Simulation summary

tetragonal ScFe$_2$Si$_2$ in #139 by r²SCAN -> density 4.92 g/cm³, cohesive energy 5.08 eV/atom, states at Fermi level 0.349 per eV per atom
LiNbO2 in P63/mmc by r2SCANh -> volume 9.4 Å³ per atom [expt.: volume 9.66 Å³/atom (diffraction)]
hexagonal K$_2$LiAlF$_6$ in #186 by GGA-PBE -> density 2.84 g/cm³, energy above competing phases 6 meV/atom, cohesive energy 4.57 eV/atom [expt.: K2LiAlF6 (high-temperature form, P3m1): density 2.998 g/cm³ (single crystal, X-ray density, X-ray diffraction)]
stillwellite-type LaSiBO$_5$ in #144 by r²SCAN -> electronic permittivity by r2SCAN 3.27
Ga2(NH2)F5 in P1 by r2SCAN+rVV10 -> net moment 0.00 μB per atom
K2SrSn4 in R3m by GGA-PBE -> net moment 0.00 μB per atom
hexagonal CsScCl$_3$ in #194 by r²SCAN -> density 3.26 g/cm³, energy above competing phases 9 meV/atom, cohesive energy 4.02 eV/atom
tetragonal NiTa$_2$O$_6$ in #136 by r2SCAN+U -> largest atomic moment 1.71 μB, magnetisation 0.00 T, lead of parallel spins over the best other order -4 meV per magnetic atom [expt.: ordered moment 1.93 μB (for Ni, at 2 K, by neutron diffraction, on a powder)]
Gd2Pt2Zn in Cmmm by r²SCAN -> volume 22.3 Å³ per atom
hexagonal VO in #194 by PBE+U -> largest atomic moment 2.14 μB, magnetisation 0.00 T, lead of parallel spins over the best other order -437 meV per magnetic atom
tetragonal NaLuO$_2$ in #141, gap: HSE06, wavelength: 589, thickness: 500 by PBE with spin-orbit coupling, by independent particles and with the shift to HSE06's gap, at long wavelengths -> long-wave refractive index by independent particles with spin-orbit coupling 1.89, long-wave birefringence by independent particles with spin-orbit coupling 0.025
delafossite CuTaN$_2$ in #166 by HSE -> calculated least direct gap 1.73 eV
cubic Na$_3$SbSe$_4$ by GGA-PBE -> density 3.89 g/cm³, energy above competing phases 15 meV/atom, cohesive energy 2.78 eV/atom
trigonal CaY$_2$H$_4$ in #164 by r²SCAN -> density 3.34 g/cm³, energy above competing phases 111 meV/atom, cohesive energy 3.38 eV/atom, states at Fermi level 0.30 per eV per atom
ThPtGa in P-62m by r²SCAN -> energy of formation -1.14 eV per atom
Na3AlAs2 in Ibam by HSE06, on r2SCAN's cells -> HSE06 gap's slope with pressure 175.0 meV per GPa
CuTa2S4 in R3m by r²SCAN -> energy of formation -1.05 eV per atom
tetragonal SiP$_2$ in #121 by r2SCAN+rVV10 -> energy of formation -0.03 eV per atom
ilmenite-type MgIrO$_3$ by r2SCAN+rVV10 (remark: the magnetic order is undecided) -> largest atomic moment 0.52 μB, magnetisation 0.22 T, lead of parallel spins over the best other order 0.0 meV per magnetic atom
orthorhombic Nb$_2$WPd in #65 by r²SCAN -> volume 16.5 Å³ per atom
orthorhombic RhO(OH) in #31 by r²SCAN -> energy of formation -1.03 eV per atom
trigonal Rb$_3$YV$_2$O$_8$ in #164 by r²SCAN -> energy of formation -2.80 eV per atom
monoclinic LaBiFe$_2$O$_6$ in #8 by r²SCAN -> calculated band gap 1.80 eV [expt.: LaBiFe2O6 (orthorhombic perovskite, Pnma): band gap 2.17 eV (ceramic, UV-Vis-NIR diffuse reflectance)]
rhombohedral CsTiTe$_2$ in #166, treated as non-magnetic by r²SCAN -> energy of formation -0.96 eV per atom
monoclinic Na$_2$SrP$_4$O$_{12}$ in #5 by GGA-PBEsol -> density 2.73 g/cm³
rhombohedral K$_3$GdCu$_2$S$_4$ in #166 by r²SCAN -> density 3.76 g/cm³, energy above competing phases 20 meV/atom, cohesive energy 3.98 eV/atom
tetragonal Sr$_2$VMoO$_6$ in #87 by r2SCAN+U -> volume 12.2 Å³ per atom
Mg2(BO3)F in Pnma by PBE0 -> volume 9.7 Å³ per atom [expt.: volume 9.69 Å³/atom (diffraction)]
monoclinic NbReO$_4$Cl$_4$ in #8 by HSE06+D3 -> volume 20.5 Å³ per atom
tetragonal CaHg$_2$Zn$_2$ in #139 by r²SCAN -> energy of formation -0.27 eV per atom
hexagonal ScCo$_3$B$_2$ in #191 by r²SCAN -> density 6.69 g/cm³, energy above competing phases 9 meV/atom, cohesive energy 5.56 eV/atom, states at Fermi level 0.34 per eV per atom
rhombohedral Rb$_3$Ag$_3$Sb$_2$ in #166 by HSE -> net moment 0.00 μB per atom